Compound; Symmetry; Case; Method; Remark; Result; experiment
La2S2Te; I4/mmm, tetragonal; under 6 GPa pressure; PBEsol; doubtful; static dielectric constant 25; -
CaCl2; Fm-3m, cubic; under +1.12% shear between [110] and [001]; PBEsol; -; "mean nearest-neighbour distance 2.857 Å; minimum first-shell distance around Cl 2.857 Å; longest Cl bond length in the first coordination shell 2.880 Å"; -
BeCl2; Fm-3m; -; r²SCAN+D3(BJ); -; cell volume per atom 18 A^3/atom; BeCl2 (Ibam): volume 22.58 Å³/atom (diffraction)
Fe3RhCo2; Pmma, orthorhombic; +1.6% uniaxial deformation along [001], cell otherwise fixed; PBE; -; "mean nearest-neighbour distance 2.500 Å; minimum first-shell distance around Co 2.463 Å; longest Co bond length in the first coordination shell 2.990 Å"; -
delta-H4NBr; -; -; PET-OMat-S (machine-learned potential); -; "polycrystalline P-wave velocity 3.913 km/s; polycrystalline transverse sound velocity 1.974 km/s; Debye characteristic temperature from elastic data 295.8 K"; H4NBr (solid, Pm-3m): Debye temperature 193 K (from elastic constants, counted per ion, not per atom)
In4AlGaN6; Cm; -; PBE+D4; -; orientationally averaged effective hole mass (harmonic average) 0.195 m_e; -
CuPd2AuSn2; P-3m1, trigonal; under 2.5 GPa pressure; r²SCAN; -; cell volume per atom 17 A^3/atom; -
Cr3NbN4; P4/mmm, tetragonal; -; PBE; doubtful; largest atomic spin magnetic moment 2.291 Bohr magnetons; -
ordered Mg0.5Zn0.5Se; P3m1, trigonal; P3m1 ordered phase, 25% dissimilar pairs; LDA; -; computed energy band gap 1.6 eV; -
Ni4SiPd3; Pm; spins ferromagnetic; PBEsol; -; "electronic DOS in a window of about ±0.2 eV centered on the Fermi energy 1.270 states/eV per atom; electron spin polarization in an energy window around EF -27.37 %; largest atomic spin magnetic moment 0.224 Bohr magnetons"; -
HgInO2; P4mm; -; PBE+D3(BJ); -; cell volume per atom 16 A^3/atom; -
Pb3Hg3S2Se4; P4mm, tetragonal; -; PET-OMat-S (machine-learned potential); -; cell volume per atom 27 A^3/atom; -
Cd3Zn3C2Te2; Cmm2; +3.6% biaxial strain in the (001) plane, other dimensions held; PET-OMAD-S (machine-learned potential); -; "strain energy 23.67 meV atom⁻¹; mean in-plane normal stress in the tension-positive convention 4.662 GPa"; -
CoNiO2; P4/mmm, tetragonal; -; PBEsol; not the ground state; ΔEf -0.5 eV atom⁻¹; -
Pb5Ga3; Pmmm, orthorhombic; -; PBEsol; -; electronic DOS in a window of about ±0.2 eV centered on the Fermi energy 0.476 states/eV per atom; -
Zr6BiSb; P-6m2, hexagonal; -; SevenNet-l3i5 (machine-learned potential); -; "arithmetic mean of the Voigt and Reuss shear moduli 17.26 GPa; Young's modulus (Voigt–Reuss–Hill average) 49.08 GPa; elastic stiffness c11 130.6 GPa; elastic stiffness c12 95.75 GPa; elastic stiffness c13 81.84 GPa; elastic stiffness c33 161.1 GPa"; -